Computed values

| Formula | Space group | System | Functional | Result | experiment |
|---|---|---|---|---|---|
| wurtzite GaAs | P63mc | - | DFT-PBEsol | lattice parameter a 3.992 Å; c 6.570 Å; mass per unit volume 5.298 g/cm³; mean NN distance 2.449 Å; average distance between Ga and its 4 nearest neighbours 2.451 Å | a = 3.989, c = 6.564 Å (powder); GaAs (zincblende, F-43m): density = 5.3 g/cm³ (300 K) |
| Al5P2As3 | R3m, rhombohedral | - | DFT-r2SCAN | lattice parameter a 3.955 Å; c 48.45 Å | - |
| NbTa2N3 | R32, rhombohedral | - | DFT-r2SCAN | lattice parameter a 5.096 Å; c 8.644 Å | - |
| CdZnSSe | R3m | Ga substituting for Zn (next to 4 S), 1 in 8 | DFT-r2SCAN | lattice parameter a 4.077 Å; c 40.44 Å; mean dopant–neighbour distance over the 4 closest atoms 2.474 Å; relative change in volume per atom 1.282 % | - |
| fcc Ni | - | Zn on a lattice site (Zn_Ni), 1 in 27 | DFT-PBE | lattice parameter a 3.527 Å; mean dopant–neighbour distance over the 12 closest atoms 2.508 Å; relative change in volume per atom 0.731 % | - |
| GeSb2Se4 | - | Te substituting for Se (site 4 of 4) in a sheet, 1 in 16 | rev-vdW-DF2 | lattice parameter a 4.003 Å; z_max − z_min of the atomic positions 10.77 Å; mean dopant–neighbour distance over the 3 closest atoms 2.977 Å; areal strain based on area per atom 0.759 % | - |
| Ti3C2Si MAX phase | - | N substituting for C (N_C), 25% N | DFT-r2SCAN | lattice parameter a 3.049 Å; c 17.67 Å; mean dopant–neighbour distance over the 6 closest atoms 2.127 Å; relative change in volume per atom -1.554 % | - |
| Nb4TaHfN6 | Pm, monoclinic | C substituting for N (C_N) (next to 1 Hf, 3 Nb and 2 Ta), 1 in 12 | DFT-r2SCAN | lattice parameter a 3.006 Å; b lattice parameter 5.544 Å; c 7.948 Å; mean dopant–neighbour distance over the 6 closest atoms 2.215 Å; relative change in volume per atom 0.389 % | - |
| Ge2SeTe | Cm, monoclinic | - | DFT-r2SCAN | lattice parameter a 13.73 Å; b lattice parameter 4.063 Å; c 11.89 Å | - |
| Sn3C2Ge | I-4m2, tetragonal | - | DFT (LDA) | lattice parameter a 3.273 Å; c 21.26 Å | - |
| BeCl2 | P-3m1, trigonal | - | r2SCAN+D3(BJ) | lattice parameter a 3.239 Å; c 5.686 Å; mass per unit volume 2.568 g/cm³; mean NN distance 2.251 Å; average spacing between adjacent layers 5.686 Å | BeCl2 (α' (metastable, orthorhombic body-centred, SiS2 type), Ibam): density = 1.89 g/cm³ (X-ray) |
| In2Si2O7 | C2/m | - | DFT (LDA) | lattice parameter a 6.573 Å; b lattice parameter 8.577 Å; c 4.701 Å; mass per unit volume 5.105 g/cm³; mean NN distance 1.714 Å; ∠(a, c) of the conventional cell 102.5 degrees | a = 6.626, b = 8.604, c = 4.707 Å (single crystal, 300 K, single-crystal X-ray diffraction, on the paper's own axes), density = 5112 kg/m³ |
| GeBiSbTe4 | R3m, rhombohedral | - | rev-vdW-DF2 | lattice parameter a 4.316 Å; c 41.53 Å; mass per unit volume 6.795 g/cm³; mean NN distance 3.011 Å; average spacing between adjacent layers 13.84 Å | - |
| LiC | Immm, orthorhombic | Ga substituting for C (Ga_C), 1 in 16 | DFT-PBEsol | lattice parameter a 3.628 Å; b lattice parameter 4.898 Å; c 5.355 Å; relative change in volume per atom 4.395 % | - |
| PdHf2 | I4/mmm, tetragonal | - | DFT-PBEsol | lattice parameter a 3.259 Å; c 10.63 Å; mass per unit volume 13.63 g/cm³; mean NN distance 2.851 Å; minimum interatomic distance 2.851 Å | a = 3.251, c = 11.061 Å (C11b) |
| SnSi3Ge4 | P-4m2, tetragonal | - | DFT-PBE | lattice parameter a 4.061 Å; c 11.51 Å | - |
| zinc blende CdS | F-43m, cubic | N substituting for S (N_S), 1 in 16 | DFT-PBE | lattice parameter a 5.880 Å; mean dopant–neighbour distance over the 4 closest atoms 2.204 Å; relative change in volume per atom -2.858 % | - |
| GeSi2N4 | R3m, rhombohedral | Al substituting for Ge (Al_Ge) (4-fold site), 1 in 4 | DFT (LDA) | lattice parameter a 5.551 Å; c 13.69 Å; mean dopant–neighbour distance over the 4 closest atoms 1.858 Å; relative change in volume per atom 0.184 % | - |
| Mo3WTaP5 | P3m1, trigonal | - | DFT (LDA) | lattice parameter a 3.205 Å; c 15.95 Å | - |
| Co2GeSi | P21, monoclinic | - | DFT-PBE | lattice parameter a 4.535 Å; b lattice parameter 4.537 Å; c 4.551 Å; mass per unit volume 7.752 g/cm³; mean NN distance 2.345 Å; ∠(a, c) of the conventional cell 90.61 degrees | - |
| breithauptite (NiSb) | P63/mmc, hexagonal | Sn substituting for Sb (Sn_Sb), 1 in 16 | DFT-r2SCAN | lattice parameter a 3.929 Å; c 5.113 Å; mean dopant–neighbour distance over the 6 closest atoms 2.629 Å; relative change in volume per atom -0.192 % | - |
| Ga4P2AsSb | R3m, rhombohedral | - | DFT-r2SCAN | lattice parameter a 4.012 Å; c 39.41 Å; mass per unit volume 4.872 g/cm³; mean NN distance 2.411 Å; minimum interatomic distance 2.350 Å | - |
| InLiO2 | I41/amd, tetragonal | Mg substituting for Li (Mg_Li), 10% Mg | DFT-PBEsol | lattice parameter a 4.380 Å; c 9.166 Å; mean dopant–neighbour distance over the 4 closest atoms 2.099 Å; relative change in volume per atom 0.769 % | - |
| InGeSbTe4 | R3m, rhombohedral | - | rev-vdW-DF2 | lattice parameter a 4.290 Å; c 39.53 Å; mass per unit volume 6.481 g/cm³; mean NN distance 2.976 Å; average distance between In and its 6 nearest neighbours 3.036 Å | InGeSbTe4 (trigonal): density = 6.4722 g/cm³ (X-ray density from lattice parameters) |
| Nb3Sb | P42/mmc, tetragonal | under -2.4% of biaxial strain in the (001) plane | DFT (LDA) | lattice parameter a 5.078 Å; c 5.298 Å | - |
| ReMoS2Te2 | Imm2, orthorhombic | In substituting for Mo (In_Mo), 1 in 4 | DFT-r2SCAN | lattice parameter a 7.012 Å; b lattice parameter 7.733 Å; c 10.50 Å; mean dopant–neighbour distance over the 3 closest atoms 2.648 Å; relative change in volume per atom 6.460 % | - |
| EuSrGe4 | I-4m2, tetragonal | - | DFT-PBEsol | lattice parameter a 4.473 Å; c 14.21 Å; mass per unit volume 6.192 g/cm³; mean NN distance 2.693 Å; average distance between Ge and its 3 nearest neighbours 2.478 Å | - |
| HfB2 | P-3m1 | La substituting for Hf, 1 in 18 | DFT-r2SCAN | lattice parameter a 3.152 Å; c 3.533 Å; mean dopant–neighbour distance over the 12 closest atoms 2.615 Å; relative change in volume per atom 2.543 % | - |
| GaAlIn2O6 | R3, rhombohedral | Pb substituting for Al (Pb_Al), 1 in 4 | DFT-PBE | lattice parameter a 5.340 Å; c 14.18 Å; mean dopant–neighbour distance over the 6 closest atoms 2.295 Å; relative change in volume per atom 6.178 % | - |
| Ni2LaGe2 | I4/mmm, tetragonal | - | DFT-PBEsol | lattice parameter a 4.154 Å; c 9.781 Å; mass per unit volume 7.903 g/cm³; mean NN distance 2.533 Å; minimum interatomic distance 2.364 Å | a = 4.187, c = 9.918 Å (CeAl2Ga2 type) |
| cubic Cu5Lu | - | Pt substituting for Cu (Pt_Cu) (6-fold site), 1 in 20 | DFT-r2SCAN | lattice parameter a 6.942 Å; mean dopant–neighbour distance over the 6 closest atoms 2.528 Å; relative change in volume per atom 1.647 % | - |
| Pt2SnS6 | - | Br substituting for S (Br_S) (next to 1 Pt and 2 Sn) in a sheet, 1 in 18 | DFT-r2SCAN | lattice parameter a 3.588 Å; b lattice parameter 18.64 Å; z_max − z_min of the atomic positions 3.392 Å; mean dopant–neighbour distance over the 3 closest atoms 2.904 Å; areal strain based on area per atom 0.727 % | - |